First-principles data

compound	space group	case	theory	remark	volume per atom [Å3/atom]	measured
SrCu$_{2}$O$_{2}$ (strontium copper oxide)	I4$_{1}$/amd, #141	+2% biaxial strain in the (001) plane	PET-OMat-S (machine-learned potential)	-	15	-
intermetallic Co$_{5}$Pd	R32, #155	-2% uniaxial strain along [1-100]	EAM (force field)	-	12	-
Sc$_{2}$GaN$_{3}$ (scandium gallium nitride)	Immm, #71	-	PET-MAD-S 1.6 (machine-learned potential)	-	11	-
Zr2WVO8	Cmmm	-0.5% biaxial strain in the (001) plane	r²SCAN	-	12	-
NiZnSb	F-43m	-	DFT-LDA	-	16	-
In$_{2}$PAs	Cm, #8	-1% uniaxial strain along [100]	MACE-MPA-0 (machine-learned potential)	-	28	-
γ-triphosphorus pentanitride	Imm2, #44	-1.2% uniaxial strain along [001]	GGA-PBEsol	-	9	unstrained P3N5 (Imm2): volume = 9.25 Å³/atom (diffraction)
Nb$_{3}$HfO$_{8}$ (niobium hafnium oxide)	Imm2, #44	-	MACE-MPA-0 (machine-learned potential)	-	12	-
TlTi5S8	C2/m	-1.2% biaxial strain in the (001) plane	r²SCAN	-	19	-
intermetallic AgIn	P-3m1, #164	-	GGA-PBEsol	-	21	-
Cd$_{3}$STe$_{2}$	P3m1, #156	-	Stillinger-Weber (force field)	-	31	-
Cs2LiCoF6	P-3m1	-	PBE+U	-	18	-
Cu$_{2}$CdSnO$_{4}$ (copper cadmium tin oxide)	C2/m, #12	-	GGA-PBEsol	-	14	-
AgSbAsI	Pmc2$_{1}$, #26	-	PET-OMAD-S (machine-learned potential)	doubtful: it relaxed to a cell whose proportions differ from the given one's by over 8%	27	-
Ge$_{2}$Si	P3m1, #156	-	GGA-PBE	-	23	-
Sr2ZrSnO6	Amm2	-	rigid-ion Morse (force field)	-	14	-
Sr$_{2}$ZrTiO$_{6}$ (strontium zirconium titanium oxide)	Fm-3m, #225	-	rigid-ion Morse (force field)	-	13	-
GaB$_{5}$N$_{6}$	P-62m, #189	-0.8% biaxial strain in the (11-20) plane	GFN1-xTB (tight binding)	doubtful: it relaxed to a cell whose proportions differ from the given one's by over 8%	10	-
AuInO3	C2/c	-3% biaxial strain in the (010) plane	GGA-PBE	-	14	-
SnGe$_{3}$ (tin germanide)	R3m, #160	+1% biaxial strain in the (11-20) plane	GFN1-xTB (tight binding)	-	26	-
BiAlNi₃	P6̄m2	-	DFT-LDA	-	15	-
Cu2Sc2S3Se	C2	-3% uniaxial strain along [100]	GGA-PBEsol	-	21	-
CdZnO2	P3m1	-	MACE-MPA-0 (machine-learned potential)	-	15	-
LiFe$_{6}$Ge$_{4}$ (lithium iron germanide)	R-3m, #166	-0.75% biaxial strain in the (0001) plane	GGA-PBEsol	-	12	unstrained LiFe6Ge4 (R-3m): volume = 13.13 Å³/atom (diffraction)